Simulation summary

crystal; symmetry; system; functional; theoretical smallest direct gap [eV]; experiment
Cr2O3; R-3c; -0.5% biaxial strain in the (11-20) plane; GGA-PBEsol; 1.438; Cr2O3 (corundum, R-3c): smallest direct gap 3.2 eV (film, 300 K, UV-Vis-IR absorption)
ordered Sn₀.₇₅Ge₀.₂₅O₂; Pmmm; +2.25% shear, axes [001] and [010]; PBE0@PBE; 2.822; -
ordered Sc₀.₇₅Ga₀.₂₅N; R3̄m; (0001) biaxial strain, ε_∥ = -3.6%, ε_⊥ = 0; LDA (VWN); 1.179; -
SnPbZrTiO₆; Imm2; -; optB88-vdW; 2.263; -
Sc2AlN3; Immm; -; revPBE; 1.662; -
Hf3ZrO8; Amm2; +1.12% shear strain between [010] and [100]; GGA-PBE; 4.430; -
Pb2SbNbO6; Amm2; -; PBE0; 3.788; -
PbCd₃Se₂Te₂; Cm; -; HSE06@PBE; 1.942; -